DFT results

YScSi₂O₇ in C2, +1% equibiaxial strain in (010) by GGA-PBEsol => longest distance from Y to its first shell of neighbours 2.403 Å, strain normal to the (010) plane -1.022 %
Co₃Cu in Pmmm by EAM (force field) => shear modulus (Hill average) 62.02 GPa, Young's modulus (Hill average) 165.3 GPa, Poisson's ratio (Hill average) 0.333, longitudinal speed of sound in a polycrystal 5.296 km/s, transverse speed of sound in a polycrystal 2.651 km/s, elastic Debye temperature 394.4 K
GeC₅ in P3m1 by rSCAN (remark: doubtful: it includes the strain energy of another functional's geometry) => formation energy 0.78 eV/atom
Eu₂Sc₂CAs₂ in P6̄m2 by SevenNet-l3i5 (machine-learned potential) (remark: without LO-TO splitting) => highest zone-center phonon 479 cm-1
Al₃B₅N₈ in P3m1, pressurized to 2 GPa by PBE+D3(BJ) => density of states within about 0.4 eV of the Fermi level 0.176 states/eV per atom
MoPtNiAl₃ in Amm2 by r²SCAN => lattice constant a 3.480 Å, lattice constant b 3.910 Å, lattice constant c 12.18 Å, density 8.632 g/cm³, mean distance to the nearest neighbour 2.601 Å, shortest distance from Mo to its first shell of neighbours 2.617 Å
Zr₂TiN₃ in Immm by PET-OMat-S (machine-learned potential) => bulk modulus 240 GPa
Mg₅ZnO₆ in C2/m, +2% equibiaxial strain in (001) by LDA => calculated band gap 3.23 eV
Mg₂SnSe₆O, atomically thin sheet by HSE06@PBE => calculated smallest direct gap 2.530 eV
HfZrTi2O8 in C222, +2% uniaxial strain along [010] by GGA-PBEsol => lattice constant a 5.456 Å, lattice constant b 10.29 Å, lattice constant c 5.457 Å, density 5.350 g/cm³, mean distance to the nearest neighbour 1.983 Å, shortest distance from O to its first shell of neighbours 1.970 Å
SrCaTa₂O₆ in P4/mmm by SevenNet-l3i5 (machine-learned potential) => lowest optical phonon at the zone centre (negative if imaginary) -130.2 cm⁻¹
HgSe in P3₂21 by PET-OMat-S (machine-learned potential) (remark: without LO-TO splitting) => highest zone-center phonon 217 cm-1 [expt.: HgSe (F-43m): highest zone-centre phonon 133 cm⁻¹ (90 K, Raman scattering)]